Task: estimate the r2SCAN+rVV10 result for SiC2N2O6F6 (P-3m1).
Answer: E_form -1.66 eV atom⁻¹

Task: estimate the r2SCAN+U result for Ni2FeF6 (P4_2/mnm) (temperature: 300) (remark: without scattering by spins).
Answer: largest eigenvalue of κ_lat (r2SCAN+U, phonon BTE, T = 300 K) 14.00 W/(m K), average κL at 300 K without isotope scattering (r2SCAN+U, phonon BTE) 11.52 W/(m K), a-axis lattice thermal conductivity κ_lat at 300 K (r2SCAN+U, phonon BTE) 10.11 W/(m K), r2SCAN+U phonon thermal conductivity in the b direction at 300 K from the Boltzmann transport equation 10.11 W/(m K) and phonon thermal conductivity in the c direction at 300 K from the BTE with r2SCAN+U force constants 14.00 W/(m K)

Task: estimate the r2SCAN+rVV10 result for AgHg2GaS4 (I-42m).
Answer: mean atomic volume 23.4 A^3/atom

Q: What does DFT-PBEsol give for LiNiRhSb (P4/nmm)?
A: The net magnetization is 0.00 μB per atom.

Task: estimate the DFT (r2SCAN) result for ordered CsBr0.5Cl2.5 (P2_1/m).
Answer: mean atomic volume 35.3 A^3/atom

Task: estimate the DFT (r2SCAN) result for TaW2 (P-3c1).
Answer: bulk modulus K 270 GPa

Task: estimate the r2SCAN+rVV10 result for mercury(II) telluride (P4_2/mnm).
Answer: E_form -0.10 eV atom⁻¹
Experiment gives HgTe (F-43m) a formation enthalpy of -33.9 kJ/mol, or -0.176 eV/atom (298 K).

Task: estimate the DFT (r2SCAN) result for Zr2Ti2Mo (R-3m).
Answer: bulk modulus K 121 GPa

Q: What does DFT (r2SCAN) give for yttrium nickel borocarbide (I4/mmm)?
A: The D_calc is 6.18 g/cm^3, the E_coh is 6.13 eV atom⁻¹ and the DOS at the Fermi level is 0.545 per eV per atom.

Task: estimate the DFT (r2SCAN) result for Li5Lu3HfPt12Be51 (Pmm2).
Answer: mean atomic volume 10.0 A^3/atom

Task: estimate the DFT (r2SCAN) result for 1T-lithium titanium disulfide.
Answer: mean atomic volume 16.1 A^3/atom
In the lab, LiTiS2 (P-3m1) shows a volume of 16.03 Å³/atom (diffraction).

Task: estimate the DFT (r2SCAN) result for a (110) slab of SrBrF5 (P-1).
Answer: surface energy σ 0.24 J/m2